Within r2SCAN with independent particles and HSE06's gap, where absorption reaches 1 per μm, Ta3N5 (Cmcm) (on the r2SCAN structure) (remark: by direct transitions alone, 0.22 eV above the indirect gap) is found to have a calculated optical gap E_opt of 2.48 eV.

Within G0W0 and the Wannier-Mott model, for the lowest exciton, which may be dark or indirect, Ag2In2GeSe6 (Cc) (on the r2SCAN+rVV10 structure) (remark: with the binding by the Wannier–Mott model) is found to have a calculated optical gap E_opt of 1.46 eV. Experimentally, Ag2In2GeSe6 (Cc) has a band gap of 1.62 eV (100 K, optical absorption edge).

Within r2SCAN with independent particles and HSE06's gap, where absorption reaches 1 per μm, ZnSc₂S₄ thiospinel (r2SCAN-optimized structure) is found to have a calculated optical gap E_opt of 2.71 eV. In experiments on it, the band gap is 2.1 eV (powder, 300 K, optical).

monoclinic lanthanum phosphate (r2SCAN-optimized structure) was studied in G0W0 and the Bethe-Salpeter equation, for the lowest exciton, which may be dark or indirect, where its calculated optical gap E_opt equals 8.39 eV. Experiment gives it a band gap of 8.7 eV.

rocksalt lithium bromide (Fm3̄m) (r2SCAN-optimized structure) was studied in r2SCAN with independent particles and G0W0's gap, where absorption reaches 1 per μm, where its calculated optical gap E_opt equals 7.77 eV. In experiments on it, the optical gap is 7.2 eV (lowest absorption peak).

Within G0W0 and the Wannier-Mott model, for the lowest exciton, which may be dark or indirect, alpha-germanium selenide (after r2SCAN+rVV10 structural relaxation) (remark: with the binding by the Wannier–Mott model) is found to have a calculated optical gap E_opt of 1.51 eV. As measured, it has a band gap of 1.08 eV (indirect).

Within r2SCAN+U+rVV10 with independent particles and HSE06's gap, where absorption reaches 1 per μm, vanadium(III) oxychloride (VOCl) (Pmmn) (cell and atomic positions from r²SCAN+U+rVV10) (remark: by direct transitions alone, 0.23 eV above the indirect gap) is found to have a calculated optical gap E_opt of 3.26 eV. Experiment gives it a band gap of 2.0 eV (bulk).

rocksalt yttrium nitride (r2SCAN-optimized structure) was studied in G0W0 and the Wannier-Mott model, for the lowest exciton, which may be dark or indirect (remark: estimated for the indirect exciton, with the direct one at 1.55 eV, and with the binding by the Wannier–Mott model), where its calculated optical gap E_opt equals 1.10 eV. Measurements on it find a band gap of 1.5 eV.

KCu₄AsS₄ (P2₁) (r2SCAN-optimized structure) was studied in r2SCAN with independent particles and HSE06's gap, where absorption reaches 1 per μm, where its calculated optical gap E_opt equals 2.35 eV.

zinc-blende GaAs (F-43m) (on the r2SCAN structure) was studied in r2SCAN with independent particles and G0W0's gap, where absorption reaches 1 per μm, where its calculated optical gap E_opt equals 1.49 eV. Experiment gives it a band gap of 1.42 eV (sphalerite, 298 K).

Zn3As2 (P42/nmc) (on the r2SCAN structure) was studied in r2SCAN with independent particles and HSE06's gap, where absorption reaches 1 per μm, where its calculated optical gap E_opt equals 1.16 eV. Experimentally, Zn3As2 (I41/acd) has a band gap of 1.0 eV.

Within G0W0 and the Wannier-Mott model, for the lowest exciton, which may be dark or indirect, tetragonal thallium indium ditelluride (I4/mcm) (after r2SCAN+rVV10 structural relaxation) (remark: estimated for the indirect exciton, with the direct one at 1.38 eV, and with the binding by the Wannier–Mott model) is found to have a calculated optical gap E_opt of 1.17 eV. In the lab, it shows a band gap of 0.86 eV (indirect).

Within r2SCAN with independent particles and HSE06's gap, where absorption reaches 1 per μm, FeSi-type osmium monosilicide (r2SCAN-optimized structure) (remark: by direct transitions alone, 0.05 eV above the indirect gap) is found to have a calculated optical gap E_opt of 1.19 eV. Experimentally, it has a band gap of 0.34 eV (cubic).

zinc-blende GaP (F-43m) (on the r2SCAN structure) was studied in r2SCAN with independent particles and G0W0's gap, where absorption reaches 1 per μm (remark: by direct transitions alone, 0.52 eV above the indirect gap), where its calculated optical gap E_opt equals 2.93 eV. In experiments on GaP (F-43m), the band gap is 2.26 eV (300 K).

Cd₄As₂Br₃ (Pa3̄) (after r2SCAN+rVV10 structural relaxation) was studied in G0W0 and the Wannier-Mott model, for the lowest exciton, which may be dark or indirect (remark: with the binding by the Wannier–Mott model), where its calculated optical gap E_opt equals 2.03 eV.

β-KBiSe₂ (after r2SCAN+rVV10 structural relaxation) was studied in r2SCAN+rVV10 with independent particles and HSE06's gap, where absorption reaches 1 per μm (remark: by direct transitions alone, 0.53 eV above the indirect gap), where its calculated optical gap E_opt equals 2.28 eV. In experiments on it, the band gap is 1.09 eV (powder, diffuse reflectance).